DFT results

formula  symmetry  experiment  theory  result
Na2PbP2O7  P-1, no. 2  -  DFT-r2SCAN  energy above hull 0.0 meV/atom; cohesive energy 4.94 eV/atom; density 4.48 g/cm³; formation energy with spin-orbit coupling -2.276 eV/atom
cubic double perovskite Sr2MnWO6  -  Sr2MnWO6 (P21/c): volume 12.92 Å³/atom (diffraction)  r2SCAN+U  volume 13.1 Å³ per atom
Na2BaCrO4  I-42m  -  r2SCAN+U  hole mass (in the ab plane) 4.7 m_e; hole mass (along c) 29 m_e
Ba4In2Se2S5  P4/mbm, no. 127  -  DFT-HSE06  calculated band gap 3.13 eV